{"formula": "magnesium metasilicate ilmenite", "xc": "rigid-ion Morse (force field)", "elastic constant C44 [GPa]": 64.22, "ν_VRH": 0.322, "polycrystalline longitudinal sound velocity [km s⁻¹]": 9.003, "polycrystalline shear wave velocity [km s⁻¹]": 4.617, "Debye temperature (elastic) [K]": 733.3, "measured": "C44 = 106 GPa (ilmenite structure, 298 K), Poisson's ratio = 0.24 (akimotoite), longitudinal speed of sound = 10.11 km/s (ilmenite, 298 K, isotropic aggregate (VRH)), transverse speed of sound = 5.89 km/s (ilmenite, 298 K, isotropic average from elastic moduli), Debye temperature = 943 K (from elastic constants, from the density and sound velocities measured by Weidner and Ito)"}